First-principles data

## Ta3N5 (Cmcm), (001) surface, 20.7 Å film
r²SCAN results
calculated band gap E_g: 1.56 eV

## NaLiAg2Cl4 (Pmm2)
WC results
remark: doubtful: it includes the strain energy of another functional's geometry
energy of mixing ΔE_mix (reference states: NaAgCl2 and LiAgCl2, both in space group Pmmn): 10.26 meV/atom

## Cu5PdP2As2 (Fmm2)
GGA-PBEsol results
density of states N(E) averaged over approximately E_F ± 0.4 eV: 0.521 states/eV per atom
energy of mixing ΔE_mix (reference states: Cu3PAs and Pd3PAs, both in space group Pmm2): 22.59 meV/atom

## YScAl2O6 (R32)
RPBE results
atomic volume: 10.3 A^3/atom

## BaPb3 (R-3m), (0001) surface, thickness t = 22.6 Å
LDA results
calculated band gap E_g: 0.00 eV
measured: bulk BaPb3 (R-3m): band gap = 0 eV (a metal, no gap)

## HfPtSi2 (Pmc2_1), (010) surface, thickness t = 13.6 Å
GGA-PBE results
density of states N(E) averaged over approximately E_F ± 0.2 eV: 0.567 states/eV per atom

## TiTaCAl (R3m), (11-20) surface, thickness t = 9.2 Å
optB88-vdW results
vacuum work function: 3.85 eV

## Co4NiSi10 (P-1), Au incorporated on the Co sublattice (site 2 of 2), on 1 of 8 sublattice sites
GGA-PBE results
density of states N(E) averaged over approximately E_F ± 0.4 eV: 0.245 states/eV per atom

## PbBr2 (lead bromide), sheet
HSE results
E_vac − E_VBM: 7.68 eV

## CuPdSn8 (C222)
BLYP results
calculated band gap E_g: 0.00 eV

## Hf2Zr2TaNbN6 (Amm2)
GGA-PBEsol results
atomic volume: 11.2 A^3/atom

## L12 Fe3Pt (Pm-3m), Pb incorporated on the Pt sublattice, 12.5% Pb doping
optB86b-vdW results
density of states N(E) averaged over approximately E_F ± 0.4 eV: 1.209 states/eV per atom
spin polarisation near the Fermi level: -31.38 %
total spin moment per cell: 63.75 μB
maximum local spin moment: 2.558 μB

## RhCo (P6_3/mmc), (10-10) surface, thickness t = 9.2 Å
MACE-MPA-0 (machine-learned potential) results
specific surface energy: 1.97 J/m²

## InGaAlAs3 (Imm2)
HSE06@PBE results
calculated band gap E_g: 0.93 eV

## Sr2TiO4 (strontium orthotitanate) (Fmmm), neutral Ti vacancy, biaxially strained by -2% in the (110) plane (ordered-cell indices), supercell of 35 atoms
GGA-PBE results
average outward relaxation of the first-neighbor shell around the defect: 0.122 angstrom
maximum host-atom displacement: 0.208 angstrom

## Sc3Y2AlN6 (C2)
GGA-PBEsol results
remark: doubtful: it includes the strain energy of another functional's geometry
E_f: -1.77 eV per atom

## double perovskite barium magnesium tungstate (Fm-3m), Sb incorporated on the Mg sublattice, on 1 of 4 sublattice sites
r²SCAN results
substitutional energy: 7.13 eV

## CdZn2In2O6 (R3m), Au incorporated on the Zn sublattice (site 1 of 2), on 1 of 8 sublattice sites
r²SCAN results
remark: doubtful: the moment doesn't fit the electron count, so bands are partly filled on this k-mesh
total spin moment per cell: 0.778 μB
maximum local spin moment: 0.308 μB

## Ag3LiCd2 (P-3m1)
GGA-PBEsol results
atomic volume: 17.3 A^3/atom

## Na7Al3O8 (P-1), neutral Al vacancy (site 1 of 3), 36-atom supercell
r2SCAN+rVV10 results
calculated maximum bandgap in the neighbourhood of the Fermi energy: 1.866 eV
calculated HOMO-LUMO energy gap ΔE_HL: 0.326 eV

## ScGaO3 (C2/m), (001) surface, thickness t = 5.9 Å
GGA-PBE results
electron affinity: 3.96 eV

## α-platinum dioxide (P-3m1), sheet, number of layers: 1
HSE03 results
E_vac − E_VBM: 8.17 eV

## CoPdGe (P4/nmm), (100) surface, thickness t = 7.1 Å
optB88-vdW results
vacuum work function: 4.66 eV

## NaAg3Li4S4 (P-43m)
GGA-PBE results
atomic volume: 18.5 A^3/atom

## Mg3SbBi (P3m1), neutral native Bi interstitial, referenced to the elemental phases, 45 atoms per supercell, biaxial ε_∥ = -0.8% in (0001)
MACE-MPA-0 (machine-learned potential) results
formation energy E_f: 1.89 eV

## In2AsP (P3m1), (11-20) surface, thickness t = 8.4 Å
GGA-PBEsol results
specific surface energy: 0.53 J/m²

## Na5Cl3Br2 (C2/m), (100) surface, thickness t = 9.1 Å
HSE06@PBE results
electron affinity: 1.75 eV

## gamma-TiCu
GGA-PBE results
atomic volume: 14.4 A^3/atom
measured: volume = 14.22 Å³/atom (diffraction)

## InGaMgO4 (R3m), (11-20) surface, thickness t = 5.1 Å
GGA-PBE results
specific surface energy: 1.12 J/m²

## CuAu-ordered Ga2PAs (P-4m2), neutral H interstitial, 32-atom supercell
GGA-PBE results
maximum host-atom displacement: 0.456 angstrom

## In3As2Sb (P3m1), neutral native As interstitial, 24-atom host supercell, chemical potentials taken from the elemental phases
PET-OMat-S (machine-learned potential) results
formation energy E_f: 1.87 eV

## Hf2CN (R-3m), Ti incorporated on the Hf sublattice, 25% Ti doping
LDA results
density of states N(E) averaged over approximately E_F ± 0.4 eV: 0.259 states/eV per atom